BaAlGaSe₄ in #40 / GLLB-SC / computed energy band gap 4.16 eV
Na₂ScO₆Br in #148, lattice parameters set to Na₂ScO₆I values / MS2 / computed energy band gap 1.04 eV
LaAgPt2Zn2 in Cccm / r2SCAN+SOC / computed energy band gap 0.00 eV
RbCeS2 in R-3m, +2.4% uniaxial strain along [1-100], other dimensions held / r2SCAN meta-GGA / computed energy band gap 0.95 eV
Cs₂LiAuF₆ in #139 / r2SCAN+D3(BJ) / computed energy band gap 2.16 eV
GeSiO₃ in #148 / HSE06 hybrid DFT / computed energy band gap 4.49 eV
InAl₄As₄Sb in #44 / HSE12 / computed energy band gap 1.89 eV
Cu3AsS4 in P-43m, -2% uniaxial strain along [110] / DFT-LDA / computed energy band gap 0.00 eV; vs lab value: unstrained Cu3AsS4 (Pmn21): band gap = 1.24 eV